Simulation summary

CsIBrF (space group P4mm, No. 99)
functional: hybrid DFT (HSE06)
computed band gap: 2.54 eV

LiMoO3 (space group Imm2, No. 44)
functional: DFT (r2SCAN)
computed band gap: 0.00 eV

YRhPdPb (space group F-43m, No. 216)
functional: DFT (r2SCAN)
computed band gap: 0.00 eV

HgNb2O6 (space group C2/m, No. 12)
functional: hybrid DFT (HSE06)
computed band gap: 3.62 eV

Cs2CdZrSe4 (space group Fddd)
functional: DFT (r2SCAN)
computed band gap: 2.91 eV

Li2O2 (space group C2/c, No. 15)
functional: DFT (r2SCAN)
computed band gap: 3.62 eV
expt.: Li2O2 (P63/mmc): optical gap = 3.0 eV (powder, 295 K, UV/Vis diffuse reflectance)

Li2GeS3 (space group C2/m, No. 12)
functional: DFT (r2SCAN)
computed band gap: 1.35 eV

Tl3SeI (space group I4mm, No. 107)
functional: r²SCAN+rVV10
computed band gap: 0.17 eV